Computed values

SnO2, (001) film, about 8 Å thick, with Hf for the outermost Sn by RPBE -> computed minimum vertical band gap 1.237 eV
monoclinic CsSbO2 in C2/c, (001) slab, 7.1 Å thick film by BLYP+D3 -> computed minimum vertical band gap 2.180 eV
monoclinic ordered Na0.5Li0.5AlO2 in C2/m, (010) slab, 5.7 Å thick film by HSE06@PBE -> computed minimum vertical band gap 5.208 eV
rhombohedral KO3Br in R3m, (11-20) slab, 14.8 Å thick film by HSEsol -> computed minimum vertical band gap 5.331 eV
alpha-cristobalite-like CO2 in P41212, (001) surface, 4.2 Å film by PBE -> computed minimum vertical band gap 5.313 eV
beta-Y2Si2O7 in C2/m, (110) surface, 16.3 Å film by HSE06@PBE -> computed minimum vertical band gap 5.894 eV
tetragonal AgReO4 in I41/a, (001) slab, 5.8 Å thick film by PBE0@PBE -> computed minimum vertical band gap 4.650 eV
orthorhombic ordered LiTa0.5Nb0.5O3 in Amm2, (010) slab, 10.0 Å thick film by LDA -> computed minimum vertical band gap 2.790 eV
Al2PAs in R3m, (11-20) surface, 5.9 Å film by WC -> computed minimum vertical band gap 0.222 eV
rhombohedral InAlO3 in R3c, (11-20) slab, 10.3 Å thick film by HSE06@PBE -> computed minimum vertical band gap 3.380 eV
monoclinic CuGaBr4 in P2/m by PBEsol+D3(BJ) -> computed minimum vertical band gap 0.291 eV
ZrO2, (100) film, about 8 Å thick, with Se for the outermost O by HSE06@PBE -> computed minimum vertical band gap 3.343 eV
hexagonal PbCdTe2 in P63mc, ultrathin sheet, 1L by HSE06 -> computed minimum vertical band gap 0.342 eV
cubic InP in F-43m, (110) slab, 8.4 Å thick film by PBE0@PBE -> computed minimum vertical band gap 2.449 eV; vs lab value: bulk InP (F-43m): band gap = 1.42 eV
rhombohedral GeSe, ultrathin sheet, thickness of 2 layers by HSE06@PBE -> computed minimum vertical band gap 2.085 eV; vs lab value: GeSe (Pnma): smallest direct gap = 1.52 eV (nanostructure, 4 layers, diffuse reflectance)
orthorhombic ordered Mg0.5Zn0.5O in Pmc21 by PBEsol -> computed minimum vertical band gap 2.020 eV; vs lab value: Mg0.5Zn0.5O (alloy, P63mc): band gap = 4.5 eV (film)